Simulation summary

| crystal | symmetry | method | remark | result | measured |
|---|---|---|---|---|---|
| rubidium holmium oxide (RbHoO₂) | R-3m | hybrid DFT (HSE06) | 4f levels left out | computed least direct gap 5.28 eV | - |
| Co3GeSi2 | Pmc21 | DFT (r2SCAN) | - | net moment 0.0 μB/atom | - |
| cesium holmium telluride (CsHoTe₂) | R-3m | DFT (PBE) | - | energy of formation -1.4 eV/atom | - |
| CsBCl₄ | P4₂/nmc | r2SCAN+rVV10 | - | net moment 0.0 μB/atom | - |
| AsHBr₂ | P2₁ | hybrid DFT (HSE06) | - | computed band gap 3.6 eV | - |
| calcium vanadium oxide (Ca₂VO₄) | Cmce | r2SCAN+U+rVV10 | - | energy of formation -3.0 eV/atom | - |
| MnZn2As2 | P-3m1 | r2SCAN+rVV10 | - | energy of formation -0.2 eV/atom | - |
| CsNaBi3F11 | P1 | DFT (PBE) | - | computed band gap 4.3 eV | - |
| fergusonite ytterbium tantalate | C2/c | DFT (PBE) | - | largest atomic moment 0.84 μB; magnetisation 0.16 T; size of the spin polarisation at Fermi level 100 %; lead of parallel spins over the best other order 1 meV per magnetic atom | YbTaO4 (M' monoclinic, P2/c): saturation moment per atom 0.249 μB (powder, isothermal magnetization up to 14 T) |
| BaMg₂(AsO₄)₂ | R-3 | DFT (r2SCAN) | - | net moment 0.0 μB/atom | - |
| GdBC | Cmmm | DFT (r2SCAN) | - | energy of formation -0.1 eV/atom | - |
| V₃O₅(OH) | Pmn2₁ | DFT (r2SCAN) | - | volume 9 Å³/atom | - |
| cesium chromium oxide (CsCr₃O₈) | P-3m1 | PBE+U | - | net moment 0.0 μB/atom | - |
| scandium nickel silicide (Sc₆NiSi₃) | Amm2 | DFT (r2SCAN) | - | net moment 0.1 μB/atom | - |
| LiSbSiO₅ | C2/c | DFT (r2SCAN) | - | energy of formation -2.3 eV/atom | - |
| sodium nickel vanadium fluoride (NaNiVF₆) | R3 | r2SCAN+U | - | energy of formation -2.8 eV/atom | - |